Computed values

Crystal; Symmetry; System; Functional; Remark; Result; experiment
half-Heusler ErNiSb; F4̄3m; under biaxial strain of -1.5% in the (001) plane; r²SCAN; -; "mean magnitude of the group velocity on the Fermi surface 0.179 10⁵ m/s; electron spin polarization in an energy window around EF -99.07 %; maximum spin magnetic moment on a single atom 2.890 μ_B"; -
WRe₃; P4/mmm; -; PW91; doubtful; mean magnitude of the group velocity on the Fermi surface 6.428 10⁵ m/s; -
B2 IrAl; Pm3̄m; -; r²SCAN; -; "mean magnitude of the group velocity on the Fermi surface 4.197 10⁵ m/s; m.p. 2609 K"; melting point 2393 K (phase-diagram study by thermal analysis)
In2NSb; P-4m2; -; GGA-PBE; -; mean magnitude of the group velocity on the Fermi surface 5.284 10⁵ m/s; -